First-principles data

Lu₂Co₃Ru₃B₄ in Cmmm by DFT-PBE (remark: doubtful: it includes the strain energy of another functional's geometry) → formation energy per atom -0.43 eV/atom
CuAl₅ in Cmmm by PET-MAD-S 1.6 (machine-learned potential) → formation energy per atom -0.04 eV/atom
C49-TiSi₂ by PW91 (remark: doubtful: it includes the strain energy of another functional's geometry) → formation energy per atom -0.53 eV/atom; vs experimental value: TiSi2 (Fddd): formation enthalpy -170.9 kJ/mol (powder, high-temperature calorimetry)
WVSe₃S, free-standing 2D crystal by PET-OMat-S (machine-learned potential) → formation energy per atom -0.69 eV/atom
Cs₂LiInCl₆ in R-3m by PBEsol+D3(BJ) (remark: doubtful: it includes the strain energy of another functional's geometry) → formation energy per atom -1.85 eV/atom
MgCdZn₃O₅ in R3m by SevenNet-0 (machine-learned potential) → formation energy per atom -1.59 eV/atom
PbSi₂CGe₂ in Cm by DFT-r2SCAN → formation energy per atom 0.45 eV/atom
TaB in Fm-3m by DFT-PBEsol (remark: doubtful: it includes the strain energy of another functional's geometry) → formation energy per atom -0.67 eV/atom